First-principles data

Calculations on Ga3B2NP4 (space group R3m, no. 160) (+2.25% shear, axes [0001] and [11-20]) with r2SCAN yield an E_strained − E_unstrained of 1.671 meV/atom and a stress in shear of 1.594 GPa.
Calculations on rock salt rubidium chloride (space group Fm-3m, no. 225) (pressurized to 1.5 GPa) with PET-OMat-S (machine-learned potential) (remark: without LO-TO splitting) yield a highest phonon wavenumber at q = 0 (without LO–TO splitting) of 125 cm-1. When RbCl (Fm-3m) is measured, the highest zone-centre phonon is 118 cm⁻¹ (film, far-infrared transmission).
With LDA, we obtain for SnPtS4 (space group P3m1, no. 156) a computed energy band gap of 0.73 eV.
Calculations on barium iron niobate (Ba2FeNbO6) (space group P4/mmm, no. 123) with PBEsol yield an average DOS within approximately ±0.2 eV of the Fermi level of 0.258 states/eV per atom, a spin polarization near the Fermi level of -44.23 % and a maximum site-projected spin moment of 3.317 μ_B.
Calculations on pyrite-type ZnSe2 (space group Pa-3) with PBE+D3(BJ) yield a compression modulus of 67 GPa.
With PBEsol+SOC, we obtain for a two-dimensional crystal of WMoSe4 a computed energy band gap of 0.00 eV.
With PBE+U, we obtain for pyrochlore gadolinium hafnate a maximum site-projected spin moment of 6.840 μ_B.
Calculations on Hg2AsF (space group R3m) with r2SCAN+rVV10 yield a computed energy band gap of 0.00 eV.
With PBEsol, we obtain for scandium tantalate (ScTaO4) (space group Cmmm, no. 65) (-2% biaxial strain parallel to (100)) a static dielectric constant of 39.2.
Calculations on Pd2NiB3 (space group Cmcm, no. 63) (uniaxially strained by +1% along [010]) with PBEsol yield an average DOS within approximately ±0.4 eV of the Fermi level of 0.315 states/eV per atom, an E_strained − E_unstrained of 0.580 meV/atom and a uniaxial stress σ (positive in tension) of 2.023 GPa.
Calculations on tungsten phosphide (WP) (space group P63mc, no. 186) with PBEsol yield an average DOS within approximately ±0.2 eV of the Fermi level of 0.655 states/eV per atom.
Calculations on Ca4NSbBr2 (space group I-4m2) (at 2 GPa) with PBEsol yield a volume per atom of 24.8 Å³ per atom.
With PBEsol, we obtain for Ru4GeSi3 (space group R3, no. 146) (cell parameters taken from Ni4GeSi3) (remark: doubtful: the gap is so narrow that the bands may be crossed or inverted) a computed direct gap Eg,dir of 0.236 eV.
With PW91, we obtain for Mn2CuAgIn8 (space group P422, no. 89) a magnetization M of 0.01 μ_B/atom.
Calculations on Ge5Si3 (space group P3m1, no. 156) (+1.2% biaxial strain parallel to (0001)) with HSE06@PBE yield a computed energy band gap of 0.74 eV.
Calculations on layered LiMoO2 (space group R-3m, no. 166) with LDA yield an average DOS within approximately ±0.2 eV of the Fermi level of 0.251 states/eV per atom and an average band velocity magnitude at EF of 6.604 10⁵ m/s.